Simulation summary

According to r2SCAN+rVV10, P4SO6 (space group P21/c, monoclinic) has a volume per atom of 15.9 Å³/atom.
According to SevenNet-0+D3(BJ) (machine-learned potential), ZnGa2S4 (space group P-3m1, trigonal) has a volume per atom of 20.0 Å³/atom.
According to rev-vdW-DF2, AuS2I (space group C2221) has a volume per atom of 28.7 Å³/atom.
At the PET-OMat-S (machine-learned potential) level, BaSrY2O5 (space group P-1, triclinic) (ε_biax = +0.75% in the (001) plane) shows a volume per atom of 17.2 Å³/atom.
According to PET-MAD-S 1.6+D3(BJ) (machine-learned potential), PbHg2ZnTe4 (space group P-4m2, tetragonal) has a volume per atom of 35.7 Å³/atom.
According to DFT-PBEsol, 2H-ScCuO2 (space group P63/mmc) (-0.75% uniaxial strain along [0001]) has a volume per atom of 12.6 Å³/atom. In experiments on unstrained ScCuO2 (P63/mmc), the volume is 12.78 Å³/atom (200 K, diffraction).
At the PBEsol+D3 level, SiBr3 (space group R-3, rhombohedral) shows a volume per atom of 31.5 Å³/atom. When SiBr3 (C2/m) is measured, the volume is 33.76 Å³/atom (173 K, diffraction).
At the rev-vdW-DF2 level, PbTeS4 (space group P2/m, monoclinic) shows a volume per atom of 23.6 Å³/atom.
According to SevenNet-l3i5 (machine-learned potential), Ta3TiRh4Cu16 (space group P-43m, cubic) has a volume per atom of 12.8 Å³/atom.
According to DFT-PBEsol, TaMo2B2 (space group P4/mbm) (+2.4% biaxial strain in the (001) plane) has a volume per atom of 12.0 Å³/atom.
According to DFT-PBEsol, In3Ga2Sb5 (space group C2, monoclinic) has a volume per atom of 32.1 Å³/atom.
At the HSE06+D3 level, C9H8ClNO3 (space group P-1, triclinic) (P = 1.5 GPa) shows a volume per atom of 9.7 Å³/atom. In the lab, C9H8ClNO3 (P-1) at ambient pressure shows a volume of 10.76 Å³/atom (120 K, diffraction).
At the DFT-PBEsol level, Ti5In4Ga (space group P4/mmm, tetragonal) (ε_[110] = +1.5%, uniaxial) shows a volume per atom of 17.8 Å³/atom.
According to DFT-r2SCAN, Co2Cu5Ni5 (space group C2/m, monoclinic) (ε_biax = -0.75% in the (001) plane) has a volume per atom of 10.9 Å³/atom.
At the DFT-HSE06 level, TiIrRhCd (space group F-43m) shows a volume per atom of 15.2 Å³/atom.
At the DFT-r2SCAN level, Cs3Rb2AuSbAs (space group R3m, rhombohedral) shows a volume per atom of 40.9 Å³/atom.